Computed values

LiCu$_3$TiS$_4$ [P-43m] | GGA-PBE | mean atomic volume 18.6 Å^3/atom
antifluorite K$_2$Se, structure from r2SCAN with the rVV10 vdW correction | DD-RSH-CAM with spin-orbit coupling | theoretical minimum vertical gap between the valence and conduction bands 4.49 eV
antifluorite Na$_2$S [Fm-3m] | vdW-DF-cx | bulk modulus B$_0$ 28 GPa [observed: bulk modulus 49.4 GPa (antifluorite)]
MgCu2-type HfMo$_2$ | PET-MAD (a learned potential that was trained on r2SCAN), at its own relaxed structure and not DFT's | mean atomic volume 17.8 Å^3/atom [observed: volume 17.90 Å³/atom (diffraction)]